Computed values

face-centered cubic lead
functional: GGA-PBEsol
remark: doubtful
near-Fermi-level density of states (DOS, window half-width ≈ 0.4 eV): 0.488 states/eV per atom

Bi3SbSeTe5 in Cm, #8
functional: GGA-PBE
electron effective mass m*: 0.13 m₀

MoW2N3 in R32, #155, C at the N position, 1 in 12
functional: r²SCAN
near-Fermi-level density of states (DOS, window half-width ≈ 0.4 eV): 0.501 states/eV per atom

PbSe, (001) film, about 9 Å thick, with Sr for the outermost Pb
functional: WC
ionisation energy: 4.05 eV

Cu3Al in Pmmn, #59
functional: r²SCAN
near-Fermi-level density of states (DOS, window half-width ≈ 0.2 eV): 0.300 states/eV per atom

(100)-oriented Ni2InBi surface in Pmn2_1, #31, 4.0 Å film
functional: r²SCAN
work function φ: 4.11 eV

(10-10)-oriented Ba4HgCdSn2 surface in R-3m, #166, 5.2 Å film
functional: GGA-PBE
work function φ: 2.33 eV

(010)-oriented PtPdGe2 surface in Pmn2_1, #31, 11.4 Å film
functional: r²SCAN
near-Fermi-level density of states (DOS, window half-width ≈ 0.2 eV): 0.297 states/eV per atom

D022-TiGa3 in I4/mmm
functional: GGA-PBEsol
lattice parameter along the a axis: 3.757 Å
lattice constant c: 8.700 Å
observed: a = 3.795, c = 8.748 Å (diffraction)

BaSrTiZrO6 in Pmmm, #47
functional: GGA-PBE
direction-averaged hole mass mh (harmonic mean): 1.276 m₀

rhombohedral tungsten disulfide, sheet, 2 layers
functional: PBE0@PBE
remark: doubtful
E_vac − E_CBM: 3.31 eV

Pb2SnSe3 in I4/mmm, (100) surface, 8.6 Å film
functional: HSE
ionisation energy: 4.90 eV

(110)-oriented MnCo3 surface in P4/mmm, #123, 3.9 Å film
functional: GGA-PBEsol
specific surface energy: 2.53 J m⁻²

SrS2 in I4/mcm, P substituting for S, 1 in 16
functional: GGA-PBEsol
remark: doubtful
substitutional energy: 1.66 eV

(001)-oriented BaSeS3 surface in P2_1/m, #11, 13.6 Å film
functional: PBEsol+D3(BJ)
ionisation energy: 4.92 eV

Ti4PdPt3Sn2Si2 in Cmm2, #35
functional: r²SCAN
mean interatomic distance between silicon and its 4 nearest neighbouring atoms: 2.547 Å

MoGeSi in I4mm, #107
functional: GGA-PBE
near-Fermi-level density of states (DOS, window half-width ≈ 0.2 eV): 0.138 states/eV per atom
Hill shear modulus: 149.5 GPa
Hill-averaged Young's modulus: 351.8 GPa
elastic stiffness constant C11: 337.6 GPa
elastic stiffness constant C12: 112.8 GPa
elastic stiffness constant C13: 86.12 GPa

2H-SnS2 in P-3m1, sheet, 1 layer
functional: r²SCAN+D3(BJ)
calculated smallest valence-to-conduction band gap at the same k-point: 2.161 eV
observed: bulk SnS2 (CdI2 type, P-3m1): smallest direct gap 2.88 eV (single crystal, forbidden direct transitions, optical absorption)

CuTe (copper monotelluride) in Fm-3m, #225, (110) slab, 9.5 Å film
functional: LDA
remark: doubtful: it includes the strain energy of another functional's geometry
specific surface energy: 0.74 J m⁻²

Hg3Zn3S5Se in P3m1, #156, In at the Zn position (site 3 of 3), 1 in 9
functional: TPSS
remark: doubtful: it includes the strain energy of another functional's geometry
substitutional energy: 0.93 eV

Ga2Cu in Fm-3m, (110) surface, 6.1 Å film
functional: GGA-PBEsol
specific surface energy: 1.07 J m⁻²

BaSr2Ti3O9 in P4/mmm, #123, neutral missing Sr atom, 30-atom cell
functional: GGA-PBEsol
remark: doubtful: the moment doesn't fit the electron count, so bands are partly filled on this k-mesh
cell spin magnetic moment: 1.077 μB
max. atomic spin moment ms: 0.095 μB

Pb2MgSeTe2 in I4mm, (110) surface, 12.6 Å film
functional: HSE06@PBE
calculated smallest valence-to-conduction band gap at the same k-point: 1.792 eV

CuPt-ordered InGaSb2 in R3m, (11-20) surface, 8.9 Å film
functional: PBE+D3(BJ)
E_vac − E_CBM: 3.87 eV

SnO (tin monoxide) in Pmn2_1, #31, sheet, 4 layers
functional: HSE
calculated smallest valence-to-conduction band gap at the same k-point: 2.773 eV
observed: bulk SnO (P4/nmm): smallest direct gap 2.27 eV

(010)-oriented SnGeO4 surface in Cmmm, #65, 13.1 Å film
functional: LDA
calculated smallest valence-to-conduction band gap at the same k-point: 1.019 eV

MgO2 in R-3m, (11-20) surface, 7.9 Å film
functional: HSE06@PBE
ionisation energy: 5.91 eV

MgCu2 in R-3m, Au substituting for Mg, under -1.5% of biaxial strain in the (111) plane, 1 in 8
functional: SevenNet-0 (machine-learned potential)
substitutional energy: -0.20 eV

CSi3 in R3m, (11-20) surface, 8.2 Å film
functional: GGA-PBEsol
average nearest-neighbour interatomic distance: 1.996 Å
vertical distance between the film's topmost and bottommost nuclei: 8.000 Å
minimum nearest-neighbour distance: 1.824 Å

(11-20)-oriented MgCd4Se3Te2 surface in R3m, #160, 8.8 Å film
functional: MACE-MPA-0+D3(BJ) (machine-learned potential)
specific surface energy: 0.38 J m⁻²

(001)-oriented scheelite-type yttrium orthovanadate surface, 5.7 Å film
functional: revPBE
calculated smallest valence-to-conduction band gap at the same k-point: 3.087 eV
observed: bulk YVO4 (zircon, I41/amd): band gap 3.8 eV (single crystal, optical absorption and reflectance)

CoNi3H4 in Pm-3m, #221
functional: LDA (VWN)
remark: doubtful: it includes the strain energy of another functional's geometry
E_mix (ref. NiH and CoH, both Fm-3m): 28.76 meV atom⁻¹